compound; space group; system; method; remark; result; measured
RbAuSe; Cmcm, no. 63; neutral Rb on the Au site, (001)-oriented, in-plane biaxial strain of +1.5%, supercell size 24 atoms; DFT-HSE06; -; "calculated widest DOS gap near the Fermi level EF 2.601 eV; calculated energy gap between occupied and unoccupied states 2.601 eV"; -
ordered SrHf0.5Ti0.5O3; I4/m, no. 87; -; DFT (LDA); doubtful; CBM effective mass 0.79 mₑ; -
ScGa3N4; Pm-3m; -; DFT (LDA); doubtful: it includes the strain energy of another functional's geometry; formation energy from the elements -0.77 eV atom⁻¹; -
ordered Ga0.8Al0.2As0.4P0.2Sb0.4; Cm, no. 8; -; revPBE+D3(BJ); doubtful: it includes the strain energy of another functional's geometry; formation energy from the elements -0.19 eV atom⁻¹; -
ordered chalcopyrite ZnSnP2 (110) surface; -; 5.9 Å thick; DFT-PBE; -; ionization potential (IP) 5.11 eV; ZnSnP2 (I-42d): ionisation energy = 5.2 eV
4H-SiC; -; Sb replacing Si (site 1 of 2), 1 out of 16; DFT-r2SCAN; doubtful; substitutional energy 5.22 eV; -
Mg2SnSiO6; R3; -; rSCAN; -; calculated VBM–CBM gap 4.04 eV; -
beta-GaAlO3; -; Pb replacing Ga, x_Pb = 25%; DFT-HSE06; -; "calculated widest DOS gap near the Fermi level EF 1.531 eV; calculated energy gap between occupied and unoccupied states 0.565 eV; total spin moment ms of the cell 0.992 Bohr magnetons; largest atomic spin magnetic moment 0.243 Bohr magnetons"; GaAlO3 (alloy, R-3c): band gap = 6.45 eV (film, XPS energy-loss onset)
SrH2 (110) surface; Fm-3m, no. 225; 8.3 Å thick; DFT-r2SCAN; -; calculated VBM–CBM gap 2.07 eV; -
rock-salt KF (001) surface; -; 15.9 Å thick; DFT-PBEsol; -; conduction band minimum below the vacuum level 0.69 eV; -
ordered Si0.5Sn0.125Ge0.375; Pm-3m, no. 221; -; PET-OMAD-S (machine-learned potential); -; "G_VRH 34.99 GPa; Hill Young's modulus EH 92.09 GPa; ν (Hill average) 0.316; polycrystalline longitudinal elastic wave velocity vl 5.082 km s⁻¹; transverse elastic wave velocity in the polycrystal 2.637 km s⁻¹; θD from the mean sound velocity 332.1 K"; -
CoTe; P63/mmc; (10-10) surface, 6.7 Å film; DFT-PBE; -; work function φ 4.38 eV; -
YSc2AlN4; P2/m, no. 10; -; PBEsol0; doubtful: it includes the strain energy of another functional's geometry; alloy formation enthalpy from the Cmmm parent compounds YSc3N4 and YAl3N4 82.65 meV per atom; -
RuIrGaAl; P4mm, no. 99; -; DFT-PBEsol; without LO-TO splitting; highest phonon wavenumber at q = 0 (without LO–TO splitting) 363 cm⁻¹; -
ordered Sc0.5In0.25Al0.25N; C2/m, no. 12; Pb replacing Sc, 1 out of 8; DFT-PBE; -; substitutional energy 7.24 eV; -
MoCrSi2 (001) surface; P21, no. 4; 4.7 Å thick; DFT (LDA); -; work function φ 4.52 eV; -